Computed values

Within r²SCAN+DMFT at 600 K with a fixed double counting, CoPd5SiB (space group Pmc21) (double counting: fixed, bands: r2scan, kelvin: 600) is found to have a share of the density of states projected onto magnetic ions at the poorer gap edge in dynamical mean-field theory (0 if there is no gap or a wide band sets it) of 0.00 %.
MgSe (space group I4/mcm) was studied in r²SCAN, where its mass density equals 3.11 g/cm^3, its ΔE vs. competing phases equals 108 meV atom⁻¹ and its cohesive energy of the solid equals 3.48 eV atom⁻¹. Experiment gives MgSe (cubic) a density of 4.2 g/cm³. Experiment gives MgSe (phase not stated) a cohesive energy of 662 kJ/mol, or 3.43 eV per atom (heats of formation).
Within r²SCAN, SrBr₂ (space group P4/n) is found to have a mass density of 4.20 g/cm^3, a ΔE vs. competing phases of -829 meV atom⁻¹ and a cohesive energy of the solid of 3.91 eV atom⁻¹. In experiments on SrBr2 (P4/n), the density is 4.22 g/cm³ (288 to 298 K) and the cohesive energy is 263.6 kcal/mol, or 3.81 eV per atom.
Mg₆SiO₈ (space group Fm3̄m) was studied in HSE, where its calculated smallest direct gap equals 6.86 eV.
Within r²SCAN+rVV10, Cu(OH)Br (space group Pbca) is found to have a mass density of 4.54 g/cm^3, a ΔE vs. competing phases of 8 meV atom⁻¹ and a cohesive energy of the solid of 3.45 eV atom⁻¹.
Within r²SCAN, AlBN₂ (space group I4̄2d) is found to have a mass density of 3.43 g/cm^3, a ΔE vs. competing phases of 275 meV atom⁻¹ and a cohesive energy of the solid of 6.07 eV atom⁻¹.
Within r²SCAN, Ge₃N₄ (space group Pnma) is found to have an atomic volume of 10.2 Å³ per atom.
CoMnF₆ (space group P2/c) was studied in r²SCAN+U, where its atomic volume equals 12.2 Å³ per atom.
Within r²SCAN, rock-salt VC (space group Fm3̄m) is found to have a shear modulus of 229 GPa and a Young's modulus E of 555 GPa. In the lab, it shows a shear modulus of 157 GPa (298 K) and a Young's modulus of 430 GPa (polycrystal, ultrasonic).
Within r²SCAN, Hf2GaSb3 (space group P-4m2) is found to have a bulk elastic modulus of 101 GPa.
LaRuF₇ (space group P2₁/c) was studied in r²SCAN+rVV10, where its atomic volume equals 15.2 Å³ per atom.
Mo₃Ge₂ (space group P1̄) was studied in r²SCAN, where its net spin moment equals 0.00 μ_B/atom.
Within HSE06+D3, BiCuNi2O6 (space group Cmmm) is found to have a net spin moment of 0.00 μ_B/atom.
Within r²SCAN, Co₂CuGa₄ (space group P4/mmm) is found to have a bulk elastic modulus of 141 GPa.
Hf3ZrCrFeAl6 (space group P3m1) (double counting: fixed, bands: pbesol, kelvin: 600) was studied in PBEsol+DMFT at 600 K with a fixed double counting, where its share of the density of states projected onto magnetic ions at the poorer gap edge in dynamical mean-field theory (0 if there is no gap or a wide band sets it) equals 0.00 %.
NiCo₂SnO₆ (space group R3) was studied in r²SCAN+U+rVV10, where its atomic volume equals 9.7 Å³ per atom.